First-principles data

wurtzite CuI [P63mc] by GFN1-xTB (tight binding) → volume 29.7 A^3/atom [experiment: volume 28.51 Å³/atom (diffraction)]
Ge4 Mo1 Ti2 Zr1 [#12] by MACE-MPA-0 (machine-learned potential) → E_form -0.34 eV/atom
cubic perovskite strontium stannate, uniaxially strained by -2% along [001] by DFT (PBE) → strain energy 4.706 meV per atom, stress along the uniaxial loading direction (positive for tension) -5.367 GPa
K1 Mg1 N2 Y1 [#115], pressure: 1 GPa by DFT (PBEsol) → εs 11.6
As2 Ba1 O8 Pb2 [#1], ε_biax = +2% in the (010) plane by DFT (PBE) → theoretical bandgap energy 3.08 eV
sodium bismuth titanate [#146] by r2SCAN meta-GGA → crystal density 5.991 g/cm3, average nearest-neighbor distance ⟨dNN⟩ 1.973 Å, a 5.465 Å, c-axis length 13.62 Å [experiment: Na0.5Bi0.5TiO3 (alloy, rhombohedral perovskite, R3c): density 6.01 g/cm³ (ceramic, X-ray density, powder XRD Rietveld)]
ordered Cd0.75Zn0.25S [#156] by Stillinger-Weber (force field) → minimum optical phonon frequency ω_min at the Γ point (imaginary modes negative) 62.42 1/cm
Cd1 Hg1 S1 Te1 [#156] by DFT (PBE) → a 4.465 Å, c-axis length 7.303 Å, crystal density 6.225 g/cm3, average nearest-neighbor distance ⟨dNN⟩ 2.654 Å